First-principles data

Ni2PdIn3 in Cmmm, +3% biaxial strain in the (001) plane; PBEsol; volume per atom: 18.6 Å^3/atom
Li12WMoN8 in P-4m2; PET-OMat-S (machine-learned potential) (remark: without LO-TO splitting); highest optical phonon frequency at Γ: 891 cm⁻¹
Hf2GeSiO8 in I-4; PBE; unit cell dimension a: 4.819 Å; c lattice constant: 10.56 Å; ρ: 7.932 g cm⁻³; average nearest-neighbor distance ⟨d_NN⟩: 1.798 Å; minimum first-shell coordination distance d_min of O: 1.675 Å; longest O bond length in the first coordination shell: 1.786 Å
Ge7C in P-43m, +3% biaxial strain in the (001) plane, other dimensions held; GFN1-xTB (tight binding); electronic density of states near the Fermi level (within about 0.2 eV): 0.103 states/eV per atom; E_strained − E_unstrained: 21.24 meV atom⁻¹; mean biaxial stress (tension positive): 4.964 GPa
CuBiSCl2 in Cmcm; r2SCAN; electron effective mass: 0.46 m₀
SnBiSbTe4, 2D sheet, +1.5% biaxial strain in its plane; PBE; VBM depth below vacuum: 5.17 eV
ZrNiGeSi in Pmn2_1; PBE; calculated E_gap: 0.00 eV
ZrNbN2 in P-6m2, +2.4% uniaxial strain along [11-20]; LDA; electronic density of states near the Fermi level (within about 0.2 eV): 0.418 states/eV per atom; average Fermi velocity: 4.139 10⁵ m/s
B1 HfC; PBE; K_0: 241 GPa [observed: bulk modulus = 241 GPa (298 K)]
CaMg2Sb2 in P-3m1, +1.2% uniaxial strain along [1-100]; PBE; volume per atom: 29.0 Å^3/atom [observed: unstrained CaMg2Sb2 (P-3m1): volume = 28.51 Å³/atom (diffraction)]
Ge3Pb2C3 in P3m1; PET-OMat-S (machine-learned potential); K_0: 78 GPa
FeNiB2 in Amm2; PBEsol; unit cell dimension a: 2.991 Å; length of lattice vector b: 2.855 Å; c lattice constant: 7.271 Å; ρ: 7.284 g cm⁻³; average nearest-neighbor distance ⟨d_NN⟩: 1.951 Å; minimum first-shell coordination distance d_min of Fe: 2.090 Å